SCAN+rVV10 predicts that alpha-AuO2F6 (P = 4 GPa) has a maximum local spin moment of 0.436 μ_B.
r2SCAN meta-GGA predicts that fluorite-type SrBr2 has an atomic volume of 34 Å³ per atom. Experiment gives SrBr2 (P4/n) a volume of 32.22 Å³/atom (diffraction).